DFT results

DFT-r2SCAN predicts that uranium monoantimonide (Fm-3m, No. 225) has an atomic volume of 32.1 A^3/atom. Experiment gives USb (Fm-3m) a volume of 29.66 Å³/atom (diffraction).
r²SCAN+D3(BJ) gives AgH4NTe4W (I-4, No. 82) an atomic volume of 21.6 A^3/atom.
sX-LDA predicts that C8H18N2O4 (C2/m) (at 4 GPa) has a computed bandgap energy of 6.33 eV.
DFT-HSE06 predicts that BiO4Sc (Cmmm, No. 65) (under 2 GPa) has a unit cell dimension a of 6.682 angstrom, a b of 6.940 angstrom, a c of 3.256 angstrom, a volumetric mass density of 6.991 g cm⁻³, an average nearest-neighbor distance of 2.070 angstrom and a shortest O–neighbor distance in the first coordination shell of 2.035 angstrom.
HSE03 gives ZnAuSb (P63mc) a computed bandgap energy of 0.00 eV.
DFT-r2SCAN predicts that Cu2La3Sn4 (C2/m, No. 12) (+2% equibiaxial strain in (100), other strain components zero) has a computed bandgap energy of 0.00 eV.
rSCAN gives Al4Pt2Ti (R-3m, No. 166) a magnetization M of 0.13 Bohr magnetons per atom.
DFT-r2SCAN predicts that BaRhO3 (P63/mmc) has an atomic volume of 14.3 A^3/atom.